Simulation summary

[PET-MAD-S 1.6 (machine-learned potential)] PdAuAg2 (space group #25) (remark: without LO-TO splitting): top zone-centre optical mode = 173 cm^-1
[BLYP] Cu2ScN2I (space group #119) (remark: without LO-TO splitting): top zone-centre optical mode = 487 cm^-1
[PET-OMAD-S (machine-learned potential)] TiHf2Si6 (space group #21) (remark: without LO-TO splitting): top zone-centre optical mode = 362 cm^-1
[MACE-MPA-0 (machine-learned potential)] AgSbOS (space group #156) (remark: without LO-TO splitting): top zone-centre optical mode = 730 cm^-1
[PBE+D3] zinc-blende GaN (remark: without LO-TO splitting): top zone-centre optical mode = 530 cm^-1; vs observed: highest zone-centre phonon 552 cm⁻¹
[GGA-PBEsol] ScTiO3 (space group #221), at 4 GPa (remark: without LO-TO splitting): top zone-centre optical mode = 742 cm^-1
[GGA-PBEsol] Zr2CP (space group #123) (remark: without LO-TO splitting): top zone-centre optical mode = 452 cm^-1
[MACE-MPA-0 (machine-learned potential)] ScTaO4 (space group #30), +0.8% uniaxial strain along [001] (remark: without LO-TO splitting): top zone-centre optical mode = 823 cm^-1